Computed values

## BaSb8 in P-1, no. 2
HSE06 results
computed least direct gap: 0.85 eV

## TlLaTiO4 in P4/nmm, no. 129
HSE06 results
computed least direct gap: 3.57 eV

## CsCuSe2 in P21/c, no. 14
HSE06 results
computed least direct gap: 1.46 eV

## SrNi4O8 in R-3m
r2SCAN results
computed least direct gap: 0.24 eV

## Mg2Si2AsP3 in C2, no. 5
r2SCAN results
computed least direct gap: 1.57 eV

## CaFe2O4-type strontium yttrate
HSE06 results
computed least direct gap: 5.31 eV
experimental value: band gap 6.1 eV (vacuum-ultraviolet reflectance)

## YCuOSe in P4/nmm, no. 129
HSE06 results
computed least direct gap: 2.40 eV
computed band gap with spin-orbit coupling: 2.31 eV
density: 6.23 g/cm³
energy above competing phases: -24 meV/atom
experimental value: optical gap 2.58 eV (tetragonal, powder, direct, diffuse reflection), optical gap 2.58 eV (polycrystal, bulk sample)

## Gd2O3 (gadolinium sesquioxide) in R-3, no. 148
r2SCAN results
computed least direct gap: 3.85 eV
experimental value: Gd2O3 (C2/m): optical gap 5.1 eV (roughly, at an unstated temperature, by electron energy-loss spectroscopy, on a thinned polycrystal)

## Mg2NbN3 in P21/c, no. 14
HSE06 results
computed least direct gap: 2.38 eV

## Ba2CrNbO6 in P63/mmc, no. 194
r²SCAN+U results
computed least direct gap: 2.21 eV

## Tl4MgCl6 in Im-3m, no. 229
HSE06 results
computed least direct gap: 3.71 eV
computed band gap with spin-orbit coupling: 3.48 eV

## CuMgInTe3 in Cm
HSE06 results
computed least direct gap: 1.42 eV